DFT-PBEsol gives W2NbCrN4 (space group P3m1, #156) (-1% biaxial strain in the (0001) plane) a calculated band gap of 0.00 eV.

DFT-HSE06 gives spinel cadmium aluminum sulfide a calculated band gap of 3.54 eV. In the lab, CdAl2S4 (I-4) shows a band gap of 3.82 eV (single crystal, 295 K, transmittance and reflectance).

DFT-r2SCAN gives NiV2S4 (space group C2/m, #12) (+3.38% shear strain between [100] and [010]) a calculated band gap of 0.00 eV.

DFT (LDA) gives TaNbAl6 (space group C2/m) (C2/m order with 50% unlike pairs) a calculated band gap of 0.00 eV.

DFT (LDA) gives PdNi2Si3 (space group P4mm, #99) (+2% uniaxial strain along [100], other dimensions held) a calculated band gap of 0.00 eV.

DFT-r2SCAN gives TiVZn6 (space group P4/mmm, #123) (+1.5% uniaxial strain along [110]) a calculated band gap of 0.00 eV.

HSE06@PBE gives Cd3SiGe2N6 (space group C2/m, #12) a calculated band gap of 1.52 eV.

GLLB-SC gives BaSrTi2O6 (BST 50/50) (space group P4/mmm, #123) a calculated band gap of 3.85 eV. When BaSrTi2O6 (alloy, Pm-3m) is measured, the band gap is 3.46 eV (film, optical absorption edge).